Computed values

1. orthorhombic HgO, bismuth replacing mercury (Bi_Hg), 6.25% Bi: r2SCAN+D3(BJ) (remark: doubtful) cell length b 5.438 Å
2. Au2 In1 Sn1 in No. 160, (11-20) surface, 4.0 Å film: r²SCAN (remark: doubtful: it includes the strain energy of another functional's geometry) specific surface energy 0.6 J/m2
3. SrCoSeO6 in P312, neutral O vacancy, 27-atom cell: r²SCAN electronic density of states near the Fermi level (within about 0.4 eV) 0.228 states/eV per atom, electron spin polarization in an energy window around EF -33.57 %, total magnetic moment per cell 2.998 μB, max. atomic spin moment ms 1.623 μB
4. Hf1 O1 Zr3 in No. 166, nitrogen replacing oxygen (N_O), 1 in 7: HSE substitutional energy 1.8 eV
5. Bi1 S3 Sb3 Te3, tin replacing bismuth (Sn_Bi) in a sheet, 1 in 4: MS0 calculated largest energy gap near the Fermi level 0.385 eV, calculated energy gap between occupied and unoccupied states 0.000 eV
6. Mg3VO4 in P2/c, neutral Li interstitial, 32-atom cell: r²SCAN calculated energy gap between occupied and unoccupied states 0.000 eV
7. Ag1 Al3 Ga4 in No. 12: GGA-PBEsol volume per atom 17 Å³ per atom
8. tetragonal SrTiO3, iridium replacing titanium (Ir_Ti), 1 in 8: HISS (remark: doubtful) calculated largest energy gap near the Fermi level 2.072 eV [experiment: undoped SrTiO3 (perovskite, I4/mcm): band gap 3.26 eV (single crystal, 3 K, optical absorption)]
9. Mg1 P4 in No. 2, arsenic replacing phosphorus (As_P) (4-fold site), 1 in 24: r²SCAN lattice parameter along the a axis 5.117 Å, cell length b 5.186 Å, c-axis length 7.580 Å, average bond length at the dopant site (2 nearest neighbors) 2.295 Å, ΔV_atom/V_atom 0.736 %
10. Br6 K1 Na2 Y1 in No. 146: vdW-DF-C09 calculated band gap 4.4 eV
11. Pb2SnSSe2 in Imm2: PET-OMAD-S (machine-learned potential) incompressibility 51 GPa
12. Cu2 S4 Sn1 Zn1 in No. 82, hafnium replacing copper (Hf_Cu) (site 1 of 2), 1 in 8: HSE (remark: doubtful: it includes the strain energy of another functional's geometry) substitutional energy 1.0 eV
13. Cd3 Se2 Te1 in No. 157: mBJ calculated largest energy gap near the Fermi level 1.645 eV, calculated energy gap between occupied and unoccupied states 1.645 eV
14. C2 Cs1 Pt1 Rb1 in No. 156, (11-20) surface, 8.2 Å film: HSE12 calculated lowest direct band-gap energy E_dir 1.639 eV
15. C2 Ge17 Si1 in No. 6, far pair: DFT-LDA electronic density of states near the Fermi level (within about 0.4 eV) 0.085 states/eV per atom
16. MgB in R-3m: HSE calculated band gap 0.0 eV